ZnIn2Se4 (zinc indium selenide) in #82; r²SCAN; mean atomic volume 27.5 Å³/atom; vs measured: volume = 26.60 Å³/atom (diffraction)
AgGeI3 in P3m1; r2SCAN+rVV10; mean atomic volume 35.2 Å³/atom
LaSb2O4Cl in #123; r²SCAN; mean atomic volume 16.7 Å³/atom
BaZnOSe in #186; r²SCAN; mean atomic volume 23.0 Å³/atom